DFT results

crystal; space group; system; functional; remark; result; expt.
Pb2NbO2(SeO3)2Cl; P21, no. 4; r2SCAN-optimized structure; DD-RSH-CAM with spin-orbit coupling; -; computed band-gap energy 4.7 eV; Pb2NbO2(SeO3)2Cl (monoclinic): band gap = 3.67 eV
B2 thallium monobromide; -; -; PBE+D3; D3 may have made this false; volume per atom 34 Å³/atom; volume = 31.52 Å³/atom (diffraction)
Heusler Cu2MnIn; -; -; r²SCAN; -; cell length a 6.171 Å; a = 6.206 Å (L21, 298 K)
KH; Fm-3m; -; B3LYP; -; heat of formation -0.3 eV/atom; formation enthalpy = -57.7 kJ/mol, or -0.299 eV/atom (powder, tabulated standard enthalpy of formation)
strontium gallium sulfide; Fddd, no. 70; -; r²SCAN; -; heat of formation -1.4 eV/atom; -
Yb; Fm-3m; -; optB86b-vdW; -; volume per atom 33 Å³/atom; Yb (P63/mmc): volume = 41.63 Å³/atom (diffraction)
DyCuGe; P63mc, no. 186; -; rev-vdW-DF2; -; "cell length a 4.238 Å; c-axis length 7.173 Å"; a = 4.231, c = 7.179 Å (polycrystal, 300 K, powder XRD)
K3Cr2P3S12; P21/c, no. 14; -; PBE+D3; it relaxed far from the starting structure; volume per atom 25 Å³/atom; volume = 26.15 Å³/atom (diffraction)
Tl3AsS4; Pnma; -; r²SCAN; -; "cell length a 9.054 Å; unit-cell parameter b 10.962 Å; c-axis length 9.203 Å"; a = 8.894, b = 10.855, c = 9.079 Å (diffraction, on the paper's own axes)
chromic chloride; C2/m, no. 12; -; MS2; -; "cell length a 6.014 Å; unit-cell parameter b 10.416 Å; c-axis length 6.512 Å; β angle 107.08 degrees"; a = 5.967, b = 10.332, c = 6.131 Å (single crystal, 293 K, single-crystal X-ray diffraction, on the paper's own axes)
orthorhombic YFO; Pnma, no. 62; -; r2SCAN+U; with HSE06's ε∞; NAC-corrected ω_max at Γ 673 1/cm; -
NaCl-type ytterbium(II) telluride; -; -; SCAN; -; "c33 112 GPa; c44 20.0 GPa; c66 20.0 GPa"; -
Na2MnGe2Se6; I4/mcm, no. 140; -; LAK; -; "cell length a 7.980 Å; c-axis length 19.424 Å"; a = 7.772, c = 19.077 Å (153 K, diffraction)
Tl2BiP2S7; C2/c, no. 15; -; RPBE; it relaxed far from the starting structure; "cell length a 24.437 Å; unit-cell parameter b 7.073 Å; c-axis length 20.513 Å; β angle 118.49 degrees"; -
millerite (nickel sulphide); -; -; revPBE+D3; D3 may have made this false; volume per atom 13 Å³/atom; volume = 13.96 Å³/atom (diffraction)
magnesium monosulfide; F-43m, no. 216; r2SCAN-optimized structure; r2SCAN's gap plus its shift to 300 K, by r2SCAN's harmonic phonons, and in part a learned potential's expansion of a structure that it relaxed and DFT didn't; -; computed band-gap energy 3.6 eV; -